We ran PBEsol on Sc₂Al (space group I4/mmm, #139) and found that its volume per atom is 21 A^3/atom.

When D022 VPt₃ (+3% biaxial strain in the (100) plane) is calculated with MEAM (force field) (remark: without LO-TO splitting), the highest optical phonon frequency at Γ is 442 cm-1.

We ran rev-vdW-DF2 on arsenic triselenide (As₂Se₃) (space group R3̄m, #166) (+2.4% biaxial strain in the (0001) plane) and found that its energy relative to the unstrained structure is 8.551 meV/atom and its mean in-plane stress (negative in compression) is 2.410 GPa.

We ran r²SCAN on SrRhAl₆ (space group P4/mmm, #123) and found that its room-temperature resistivity is 14 μΩ·cm.

We ran HSE06 on Sc₃RhZn₂ (space group P4/mmm, #123) and found that its computed band gap Eg is 0.0 eV.

When ZnTe (space group F-43m) is calculated with mBJ, the computed band gap Eg is 2.5 eV. Experimentally, it has a band gap of 2.25 eV (sphalerite, at Γ).

When Ru2As3P (space group Pm) is calculated with PBEsol, the volume per atom is 16 A^3/atom.

When Sr₂CdBi₂ (space group Cmc2₁, #36) is calculated with r2SCAN0, the computed band gap Eg is 1.3 eV.

When cadmium oxide (CdO) (space group Fm3̄m, #225) is calculated with rev-vdW-DF2, the volume per atom is 13 A^3/atom. In the lab, it shows a volume of 12.95 Å³/atom (diffraction).

We ran r²SCAN on ZrWC (space group P-62m) and found that its formation energy from the elements is 0.1 eV atom⁻¹.

When Cu₃Ni₃Sn₂ (space group Fmmm, #69) (+1.5% biaxial strain in the (100) plane) is calculated with HSE06, the volume per atom is 13 A^3/atom.

We ran PET-OMAD-S (machine-learned potential) on In3Al2AsN2P2 (space group Cm) and found that its bulk elastic modulus is 91 GPa.

We ran r2SCAN+D3(BJ) on Sr2AgAuAsPO8 (space group Amm2) and found that its mean electronic dielectric constant ε∞ is 3.550 and its static refractive index n(0) averaged over directions is 1.884.

We ran PBEsol on ZrSn2S5Se (space group P3m1) and found that its computed direct band gap is 0.932 eV.

We ran r2SCAN+rVV10 on copper chromium diselenide (CuCrSe₂) (space group R3m, #160) and found that its volume per atom is 19 A^3/atom. As measured, it has a volume of 18.89 Å³/atom (diffraction).

When Na4Br2IClF4 (space group Amm2) is calculated with SevenNet-l3i5 (machine-learned potential), the volume per atom is 21 A^3/atom.

When Ba₃Mg₅Ge₄ (space group P4̄3m, #215) is calculated with LDA, the volume per atom is 28 A^3/atom.

When gold (Au) (space group I4/mmm, #139) is calculated with PBEsol, the c-axis resistivity–mean free path product is 7.709 10⁻¹⁶ Ω m².

We ran r²SCAN on Fe6Pt4NiPd (space group I4/mmm) and found that its average DOS within approximately ±0.4 eV of the Fermi level is 0.626 states/eV per atom, its spin polarization near EF is -56.81 %, its highest Γ-point phonon frequency of the simulation cell is 263.8 cm-1, its largest atomic spin magnetic moment is 3.251 Bohr magnetons and its enthalpy of mixing ΔH_mix from the P4/mmm end members Fe₃Pt₂Pd and Fe₃Pt₂Ni is 4.776 meV/atom.

We ran TASK on KRbAg2O4 (space group Amm2) (at 10 GPa) and found that its computed band gap Eg is 1.2 eV.

We ran HSE06 on NbNi2Si2 (space group I4/mmm) and found that its volume per atom is 13 A^3/atom.

When W₃MoSe₂Te₆ (space group P3m1, #156) is calculated with rVV10 (remark: without LO-TO splitting), the highest optical phonon frequency at Γ is 275 cm-1.

When MgIr2Sn2 (space group P-3m1) (-0.75% biaxial strain in the (11-20) plane) is calculated with HISS+SOC, the volume per atom is 18 A^3/atom.

When TaRh (space group P4/nmm) is calculated with PET-OMAD-S (machine-learned potential), the volume per atom is 16 A^3/atom.